Computed values

| crystal | space group | case | functional | remark | result | experiment |
|---|---|---|---|---|---|---|
| monoclinic Ga$_{2}$Al$_{3}$P$_{4}$As(010) | Cm, monoclinic | 7.8 Å film | HSE06@PBE | - | calculated smallest direct gap 2.245 eV | - |
| cubic Na$_{6}$MnCl$_{8}$ | Fm$\bar{3}$m, cubic | - | r2SCAN+rVV10 | - | net moment 0.33 μB per atom | - |
| monoclinic Bi$_{3}$SbSe$_{3}$Te$_{3}$ | Pm, monoclinic | free-standing 2D crystal, 1 layer | LDA | doubtful | ionization potential 5.71 eV | - |
| monoclinic TaMoSe$_{4}$ | C2/m, monoclinic | free-standing 2D crystal, 2 layers | optB88-vdW | - | work function 5.61 eV | - |
| orthorhombic CsYHgSe$_{3}$(110) | Cmcm, orthorhombic | 12.2 Å film | GGA-PBEsol | - | electron affinity 3.27 eV | - |
| rhombohedral MgZnO$_{2}$ | R$\bar{3}$m, rhombohedral | neutral Zn vacancy defect (Vac$_{\mathrm{Zn}}$), under -3% of biaxial strain in the (0001) plane ({111} on the underlying cubic axes), 28-atom cell | HSE06 | - | calculated widest gap near the Fermi level 4.559 eV; calculated gap between filled and empty levels 0.000 eV; largest spin moment on one atom 0.166 μB | MgZnO2 (alloy, P63mc): band gap 4.5 eV (film) |
| orthorhombic CoCuGe$_{2}$ | Pmn2$_{1}$, orthorhombic | - | vdW-DF2 | - | density of states within about 0.2 eV of the Fermi level 0.400 states/eV per atom | - |
| tetragonal GeO | P4/nmm, tetragonal | neutral O vacancy defect (Vac$_{\mathrm{O}}$), 32-atom cell, Ge-rich | r²SCAN | doubtful: it includes the strain energy of another functional's geometry | defect formation energy 2.09 eV | - |